Simulation summary

| Crystal | Space group | System | Theory | Result | experiment |
|---|---|---|---|---|---|
| Zn4Te3S | P-43m | - | HSE06 | a-axis lattice thermal conductivity at room temperature (BTE, HSE06) 10.11 W/m-K; phononic thermal conductivity κph parallel to the crystallographic b axis at room temperature from the BTE at the HSE06 level 10.11 W/m-K; κL,c (300 K, BTE, HSE06) 10.11 W/m-K; phonon mean free path at which the normalized cumulative κL reaches 0.5 (BTE with HSE06, T = 300 K) 151.7 nm; average isotopically pure lattice thermal conductivity at room temperature (BTE, HSE06) 10.46 W/m-K; fractional four-phonon scattering rate Γ4/Γ_tot of heat-carrying phonons at room temperature from the HSE06 Boltzmann transport equation (BTE) 15.7 % | - |
| tetragonal Pd2 Ta3 | I4/mmm, tetragonal | - | r2SCAN+rVV10, from the Fermi surface | average plasma frequency ωp 4.86 eV | - |
| PbFCl-type LaSF | - | - | r2SCAN+rVV10 | volume 18.9 Å³/atom | volume 19.09 Å³/atom (diffraction) |
| orthorhombic Ga5 Ni1 Rh6 | Immm, orthorhombic | - | r2SCAN | ρ_calc 10.64 g/cm3; E_compound − E_competing phases -9 meV atom⁻¹; atomization energy per atom 4.94 eV atom⁻¹; N(EF) 0.26 per eV per atom | - |
| trigonal Hg1 Mg1 S1 Se1(11-20) surface | P3m1, trigonal | - | r2SCAN+rVV10 | surface energy σ 0.42 J m⁻² | - |
| tetragonal Al1 In2 P3 | I-4m2, tetragonal | - | G0W0@r2SCAN (with r2SCAN's spin-orbit coupling added) | calculated G0W0+SOC direct band gap 2.18 eV; calculated offset of the smallest direct gap above the band gap in G0W0 with SOC 0.00 eV | - |
| orthorhombic Bi1 Ga1 O3 | Pcca, orthorhombic | - | HSE06 with spin-orbit coupling, on the junction's k-mesh | calculated band gap of the junction material with spin-orbit coupling 2.90 eV | - |
| tetragonal Nb4 Si1 Zn1(101) surface | P4/mcc, tetragonal | - | r2SCAN | surface energy σ 2.43 J m⁻² | - |
| FeAl | P4/mmm | - | r2SCAN | compression modulus 110 GPa | FeAl (Pm-3m): bulk modulus 138 GPa (298 K, isothermal) |
| cubic Cr2 Ru1 | Fd-3m, cubic | - | PBEsol | magnetic moment per atom 0.00 μB per atom | - |
| tetragonal As3 Ge1 Hf2 | P-4m2, tetragonal | wavelength: 633, thickness: 10 | r2SCAN | CIELAB yellow-blue coordinate b* -3; chroma in the L*a*b* color space 3; solar absorptance of a flat surface 47 %; visible light transmittance of a film 10 nm thick 26 %; photon-energy span of the hyperbolic band 0.00 eV; polarization-dependent reflectance difference (633 nm) 4 points | - |
| In4AsP3 | I-42m | - | r2SCAN+rVV10 | shear modulus 32 GPa; Young's modulus 84 GPa | - |